{"formula": "Mg3MoAs4", "sg": "Pmn21", "xc": "HISS+SOC", "V/N [Å³ per atom]": 25.9}
{"formula": "SnPb₇Te₈", "sg": "P4/mmm, tetragonal", "xc": "GGA-PBEsol", "minimum optical phonon frequency ω_min at the Γ point (imaginary modes negative) [1/cm]": 20.41}
{"formula": "Cd₂As₃P", "sg": "C2, monoclinic", "xc": "PBEsol+SOC", "theoretical band gap [eV]": 0.33}
{"formula": "DyCa₂S₃", "sg": "P-3m1, trigonal", "xc": "PBEsol+SOC", "net magnetization [Bohr magnetons per atom]": 0.73}
{"formula": "Ni₂PtCo₃", "sg": "P3m1, trigonal", "xc": "HSE", "remark": "doubtful: the cell isn't fully relaxed", "DOS within ~0.2 eV of EF [states/eV per atom]": 0.491, "spin polarization near the Fermi level [%]": -48.42, "largest on-site spin moment [μB]": 2.230}
{"formula": "hafnon (HfSiO₄)", "case": "+1.5% uniaxial strain along [001]", "measured": "unstrained HfSiO4 (I41/amd): volume = 10.73 Å³/atom (diffraction)", "xc": "r²SCAN", "V/N [Å³ per atom]": 10.8}
{"formula": "In₃BN₂P₂", "sg": "P-4m2, tetragonal", "case": "-1.5% biaxial strain in the (001) plane", "xc": "TM", "V/N [Å³ per atom]": 16.4}
{"formula": "Mg3MoP4", "sg": "Pmn21", "case": "+0.5% uniaxial strain along [100]", "xc": "B1WC", "theoretical min. direct gap [eV]": 1.658}
{"formula": "Sc2SnSe", "sg": "R-3m", "case": "on the lattice of Sc2GeSe", "xc": "HSE", "minimum optical phonon frequency ω_min at the Γ point (imaginary modes negative) [1/cm]": 154.3}
{"formula": "HfSnS2Te2", "sg": "P-3m1", "xc": "r²SCAN+rVV10", "DOS within ~0.2 eV of EF [states/eV per atom]": 0.169}
{"formula": "Sn₂Ru₃Si", "sg": "Cmmm, orthorhombic", "xc": "r²SCAN+rVV10", "formation energy from the elements [eV per atom]": -0.19}
{"formula": "RbN₃", "sg": "R-3m, rhombohedral", "xc": "GW (G0W0 from HSE06)", "theoretical min. direct gap [eV]": 7.362}
{"formula": "Cu₄CaP₂", "sg": "R-3m, rhombohedral", "xc": "HSE", "K0 [GPa]": 93}
{"formula": "Cd2SeS", "sg": "C2/m", "xc": "GGA-PBEsol", "minimum optical phonon frequency ω_min at the Γ point (imaginary modes negative) [1/cm]": -30.74}
{"formula": "Ru₂WTi₃", "sg": "P4/mmm, tetragonal", "xc": "PET-MAD-S 1.6 (machine-learned potential)", "shear modulus (VRH average) [GPa]": 78.92, "VRH-averaged elastic modulus E [GPa]": 205.1, "second-order elastic constant C11 [GPa]": 313.6, "second-order elastic constant C12 [GPa]": 111.2, "second-order elastic constant C13 [GPa]": 86.07, "second-order elastic constant C33 [GPa]": 338.3}
{"formula": "Al₂GeS", "sg": "I-42d, tetragonal", "xc": "PET-MAD-S 1.6 (machine-learned potential)", "formation energy from the elements [eV per atom]": -0.51}
{"formula": "Sn₂Zn₄Cd₃Mg₃", "sg": "I4/mmm, tetragonal", "xc": "r²SCAN", "formation energy from the elements [eV per atom]": 0.03}
{"formula": "Sc₂MgO₄", "sg": "Cmcm, orthorhombic", "xc": "AM05", "directional harmonic mean hole mass ⟨1/mh*⟩⁻¹ [m₀]": 1.053}
{"formula": "Zr₂Mg₃", "sg": "R-3m, rhombohedral", "xc": "SevenNet-l3i5 (machine-learned potential)", "K0 [GPa]": 46}
{"formula": "TaW₂Si₂C₅", "sg": "P3m1, trigonal", "xc": "SevenNet-l3i5 (machine-learned potential)", "remark": "without LO-TO splitting", "top zone-centre optical mode [1/cm]": 850}
{"formula": "RhWTi₂", "sg": "P4/mmm, tetragonal", "xc": "OFR2", "V/N [Å³ per atom]": 15.1}
{"formula": "Zn₃Cd₂MgTe₆", "sg": "Pmm2, orthorhombic", "xc": "DD-RSH-CAM", "theoretical band gap [eV]": 2.36}
{"formula": "Cu₄ZrMg", "sg": "F-43m, cubic", "xc": "r²SCAN+rVV10", "DOS within ~0.2 eV of EF [states/eV per atom]": 0.400}
{"formula": "Al₂Nb", "sg": "Pmmn, orthorhombic", "xc": "r²SCAN", "bulk resistivity at room temperature [μΩ-cm]": 18.1}
{"formula": "AgNaCdSiS4", "sg": "I-4", "xc": "r²SCAN", "formation energy from the elements [eV per atom]": -0.82}
{"formula": "Au₂RuTi", "sg": "P4/mmm, tetragonal", "xc": "r²SCAN", "bulk resistivity × MFP, basal plane [10⁻¹⁶ Ω m²]": 52.17, "ρλ along the c-axis [10⁻¹⁶ Ω m²]": 33.24}
{"formula": "Ra₄Ba₂As₃I₃", "sg": "P-1, triclinic", "xc": "r²SCAN", "formation energy from the elements [eV per atom]": -1.73}
{"formula": "Cd₂Zn₃BeS₄Se₂", "sg": "P1, triclinic", "xc": "GGA-PBEsol", "relative permittivity εr (electronic contribution, averaged over directions)": 6.459, "orientationally averaged refractive index in the long-wavelength limit": 2.541}
{"formula": "Hf₄N", "sg": "Cmmm, orthorhombic", "case": "on the lattice of Ti4N", "xc": "GGA-PBEsol", "DOS within ~0.2 eV of EF [states/eV per atom]": 0.562, "free-carrier plasma energy averaged over all directions [eV]": 3.939, "(ρλ)_avg over directions [10⁻¹⁶ Ω m²]": 14.47}
{"formula": "wurtzite MgSe", "xc": "MACE-MPA-0+D3(BJ) (machine-learned potential)", "V/N [Å³ per atom]": 26.1}
{"formula": "AgCo₂Zr₂", "sg": "Immm, orthorhombic", "xc": "PBEsol+DMFT", "maximum dynamically screened moment of a d shell in the paramagnetic state [μB]": 0.229, "max. instantaneous d moment [μB]": 1.454, "effective mass enhancement": 1.287}
{"formula": "Zn4GaAl", "sg": "Pmmm", "xc": "r²SCAN+SOC", "theoretical band gap [eV]": 0.00}